Computed values

Compound & Symmetry & expt. & Functional & Average volume per atom [A^3/atom] \\
\hline
GaSiSr & Pmmm, No. 47 & - & r²SCAN & 23.9 \\
La$_{3}$Th & P6$_{3}$/mmc, No. 194 & - & r2SCAN+rVV10 & 34.9 \\
AuCl & I4$_{1}$/amd, No. 141 & - & vdW-DF-cx & 24.4 \\
Na$_{3}$Te$_{4}$V & I-43m, No. 217 & - & r2SCAN+rVV10 & 30.1 \\
BrClGe & Pnma, No. 62 & - & r2SCAN+rVV10 & 28.1 \\
CaZn2As2 & P-3m1 & volume = 21.03 Å³/atom (diffraction) & r²SCAN & 20.8 \\
FH$_{3}$N & R-3m, No. 166 & - & r2SCAN+D3 & 7.9 \\
B$_{2}$Ir$_{5}$Mg$_{2}$Ti & P4/mbm, No. 127 & - & r²SCAN & 13.2 \\
BiCa$_{2}$Te$_{4}$Tl & Pmmm, No. 47 & - & r2SCAN+rVV10 & 33.2 \\
orthorhombic BaNiO2 & Cmcm & volume = 15.58 Å³/atom (diffraction) & r2SCAN+U & 15.7 \\
HfInPt$_{2}$ & Fm-3m, No. 225 & - & r²SCAN & 17.8 \\
GaITe & P3m1, No. 156 & - & r2SCAN+rVV10 & 34.8 \\
tetragonal BaO$_{2}$ & - & volume = 16.33 Å³/atom (diffraction) & r²SCAN & 16.6 \\
BaHN & I4mm, No. 107 & - & r²SCAN & 17.4 \\
GeSe$_{3}$Tl$_{2}$ & P-1, No. 2 & - & r2SCAN+rVV10 & 29.0 \\
Ni4CuInGe & P4/mmm & - & r²SCAN & 13.0 \\
CrLi$_{4}$O$_{5}$ & C2/c, No. 15 & - & r²SCAN & 9.4 \\
B$_{3}$CdIr$_{4}$ & Pmmm, No. 47 & - & r²SCAN & 12.1 \\
AcKO$_{2}$ & I4$_{1}$/amd, No. 141 & - & r²SCAN & 19.7 \\
tetragonal BiBrO & P4/nmm, No. 129 & volume = 20.64 Å³/atom (diffraction) & r2SCAN+D4 & 21.2 \\
AlNaTe$_{2}$ & I-42d, No. 122 & - & r²SCAN & 33.8 \\
Al$_{2}$PtRe & Fm-3m, No. 225 & - & PBEsol & 13.8 \\
CdO$_{3}$Zr & R3c, No. 161 & - & r²SCAN & 13.0 \\
Cl$_{4}$CsI & C2/c, No. 15 & - & r2SCAN+rVV10 & 32.7 \\